With GGA-PBEsol, we obtain for Li2Cd2NAs in No. 160 a cell volume per atom of 16 Å³ per atom.
Calculations on Ga2CO in No. 166 with GGA-PBE yield a cell volume per atom of 11 Å³ per atom.
Calculations on In2GaAlAs4 in No. 160 (uniaxial strain ∥ [0001]: -2.25%) with SevenNet-0 (machine-learned potential) yield a cell volume per atom of 26 Å³ per atom.
Calculations on LaCd2 in P6/mmm with r²SCAN yield a cell volume per atom of 27 Å³ per atom.
Calculations on Ba3SnTi2O9 in No. 123 (uniaxial strain ∥ [001]: +0.8%) with GGA-PBE yield a cell volume per atom of 14 Å³ per atom.
Calculations on HfZrTiN3 in No. 12 (under biaxial strain of +0.5% in the (001) plane) with PET-OMat-S (machine-learned potential) yield a cell volume per atom of 11 Å³ per atom.
With SevenNet-l3i5 (machine-learned potential), we obtain for scandium aluminate in No. 155 a cell volume per atom of 10 Å³ per atom. Experiment gives ScAlO3 (Pnma) a volume of 9.30 Å³/atom (293 K, diffraction).
With PET-OMAD-S (machine-learned potential), we obtain for Hf2NbTa2C5 in Imm2 a cell volume per atom of 11 Å³ per atom.
With MACE-MPA-0 (machine-learned potential), we obtain for Ta6CAsN4 in No. 6 a cell volume per atom of 13 Å³ per atom.
With GGA-PBE, we obtain for ErMn2C2 in C2/c a cell volume per atom of 11 Å³ per atom.
Calculations on MgPb in No. 51 (under biaxial strain of +3% in the (001) plane) with MACE-MPA-0 (machine-learned potential) yield a cell volume per atom of 27 Å³ per atom.
With PET-OMAD-S (machine-learned potential), we obtain for rhodium silicide in No. 14 (under biaxial strain of -1.5% in the (100) plane) a cell volume per atom of 13 Å³ per atom. When unstrained RhSi (P21/c) is measured, the volume is 13.04 Å³/atom (diffraction).
With PET-OMat-S (machine-learned potential), we obtain for ordered Hf0.4Ti0.6N in No. 139 a cell volume per atom of 11 Å³ per atom.
With r²SCAN, we obtain for ordered Ta0.25Nb0.75O2 in No. 65 a cell volume per atom of 12 Å³ per atom.
Calculations on AlCu in R-3m (-1.2% uniaxial strain along [0001]) with rVV10 yield a cell volume per atom of 14 Å³ per atom. As measured, unstrained AlCu (C2/m) has a volume of 14.03 Å³/atom (diffraction).
Calculations on Ti4NbN5 in No. 12 with GGA-PBEsol yield a cell volume per atom of 10 Å³ per atom.